Computed values

Crystal, Space group, System, Method, Remark, Result, expt.
Ti3Ru4Ni2Al3, "P-3m1, no. 164", -, DFT-PBEsol, -, spin polarisation near the Fermi level 2.10 %; max. atomic spin moment ms 0.146 μB, -
MoS2, "Pa-3, no. 205", 2 GPa, WC, doubtful, spin polarisation near the Fermi level -0.18 %, -
Gd2Pd6In, "P-3m1, no. 164", uniaxial strain ε = -0.75% along [0001], DFT-r2SCAN, -, spin polarisation near the Fermi level 7.87 %; max. atomic spin moment ms 7.092 μB; strain energy Es 0.218 meV atom⁻¹; uniaxial tensile stress (negative in compression) -0.530 GPa, -
AgTlRuF6, F-43m, -, DFT-PBEsol, -, spin polarisation near the Fermi level -100 %; max. atomic spin moment ms 1.487 μB, -
Ce2O2S, "P-3m1, no. 164", -, DFT-PBEsol, "doubtful: the average over energy may be far from the value at the Fermi level itself, and can even change the other way", spin polarisation near the Fermi level 83.59 %, -
LuVF6, Fm-3m, -, TPSS, -, spin polarisation near the Fermi level 100 %; max. atomic spin moment ms 1.837 μB, -
Ruddlesden–Popper Sr4Cr3O10, -, -, mBEEF, not the ground state, spin polarisation near the Fermi level 99.62 %, -
Bi2FeScO6, "P4/mmm, no. 123", -, OFR2, -, spin polarisation near the Fermi level -81.11 %, -
B19 TiAu, Pmma, -, LDA (VWN), doubtful: the smearing may have much effect on the result, spin polarisation near the Fermi level 1.74 %; max. atomic spin moment ms 0.170 μB, "ordered moment 0.15 μB (orthorhombic Pmma, for Ti, neutron diffraction)"
CoPtMn2, "I-4m2, no. 119", -, DFT-r2SCAN, -, spin polarisation near the Fermi level -43.81 %; max. atomic spin moment ms 3.945 μB, -
Hf3VRh4, "I4/mmm, no. 139", -, DFT-PBEsol, -, spin polarisation near the Fermi level 36.52 %; polycrystalline shear modulus in the Voigt-Reuss-Hill approximation 58.54 GPa; modulus of elasticity (Hill average) 159.7 GPa; C11 267.5 GPa; C12 128.1 GPa; C13 178.5 GPa, -
VPt3Se6Te2, P3m1, -, rev-vdW-DF2, -, spin polarisation near the Fermi level 45.56 %; max. atomic spin moment ms 1.675 μB, -
NbCu7, "Fm-3m, no. 225", +0.8% equibiaxial strain in (001), DFT-r2SCAN, -, spin polarisation near the Fermi level 36.80 %, -
Cs2NaTiCl6, "Fm-3m, no. 225", -, optB88-vdW, -, spin polarisation near the Fermi level 100 %; max. atomic spin moment ms 0.900 μB, -
FeIr2Co, "Pmmn, no. 59", "(001) biaxial strain, ε∥ = +2%, ε⊥ = 0", DFT-PBEsol, -, spin polarisation near the Fermi level 26.02 %; max. atomic spin moment ms 2.132 μB; average in-plane stress (σxx + σyy)/2 (tensile > 0) 12.70 GPa, -
MnRhAsO, "Pmmn, no. 59", parallel (FM) spin order, DFT-PBEsol, doubtful, spin polarisation near the Fermi level -13.28 %, -